Computed values

With PBE+U, we obtain for half-Heusler niobium iron antimonide a volume of 17.5 Å³ per atom.

Experiment gives Ti2InC (P63/mmc) a bulk modulus of 148 GPa (MAX phase). Calculations on Ti2InC MAX phase with DFT-PBEsol yield an incompressibility of 140 GPa.

Calculations on L21 Ni2MnGa with HSE06+D3 yield a volume of 12.1 Å³ per atom.

In experiments on Os2Si3 (Pbcn), the formation enthalpy is -49.5 kcal/mol (298 K). With OFR2, we obtain for osmium sesquisilicide (Os2Si3) (space group Pbcn, No. 60) an E_form of -0.41 eV per atom.

When Ba5(BO3)3F (Pnma) is measured, the optical gap is 5.42 eV (orthorhombic, Sr5(BO3)3F type, single crystal, 80 K, optical absorption). With PBE0, we obtain for Ba5(BO3)3F (space group Pnma, No. 62) a calculated Eg (direct) of 6.35 eV.

Experimentally, CeNi2Al3 (P6/mmm) has a = 5.28, c = 4.04 Å (CaCu5 type superstructure). Calculations on CeNi2Al3 (space group P6/mmm) with HSEsol yield a length of lattice vector a of 5.304 Å and a length of lattice vector c of 3.978 Å.

Calculations on hexagonal YAlO3 (space group P63/mmc) (on the r2SCAN structure) with B3LYP yield a calculated electronic band gap of 5.83 eV.

Experimentally, CaMgSi (Pnma) has a = 7.482, b = 4.432, c = 8.313 Å (on the paper's own axes). Calculations on CaMgSi (space group Pnma) with DFT-HSE06 yield a length of lattice vector a of 7.468 Å, a length of lattice vector b of 4.429 Å and a length of lattice vector c of 8.279 Å.

Calculations on yttrium nickel carbide (YNiC2) (space group Amm2, No. 38) with HSEsol yield an E_form of -0.45 eV per atom.

In the lab, MgCr2O4 (Fd-3m) shows a band gap of 3.47 eV (nanostructure, UV-vis absorbance). With LAK, we obtain for MgCr2O4 (space group Fd-3m) a calculated Eg (direct) of 3.16 eV.

Calculations on rock-salt niobium(IV) carbide (space group Fm-3m, No. 225) with vdW-DF3-opt2 (remark: the same as its TO mode, since it is a metal in this method) yield an ωLO(q → 0) of 532 cm-1.

In experiments on BaFeF4 (Cmc21), a = 4.24, b = 14.873, c = 5.834 Å (diffraction, on the paper's own axes). Calculations on BaFeF4 (space group Cmc21) with r2SCANh yield a length of lattice vector a of 4.280 Å, a length of lattice vector b of 14.831 Å and a length of lattice vector c of 5.701 Å.

Experimentally, Mg2Si (Fm-3m) has a highest zone-centre phonon of 266.9 cm⁻¹ (300 K, infrared-active TO mode). Calculations on Mg2Si (space group Fm-3m) with r2SCAN0 (remark: without LO-TO splitting) yield a highest optical phonon frequency at Γ of 288 cm-1.

With HSE06, corrected for spin-orbit coupling, we obtain for HfB2O5 (space group P21/c) an E_form of -2.93 eV per atom.

Calculations on rhombohedral CsGeCl3 (space group R3m) with r2SCAN-L yield a volume of 32.2 Å³ per atom.

As measured, W18O49 (P2/m) has a volume of 13.16 Å³/atom (diffraction). Calculations on tungsten violet oxide (W18O49) (space group P2/m, No. 10) with r2SCAN+U yield a volume of 13.3 Å³ per atom.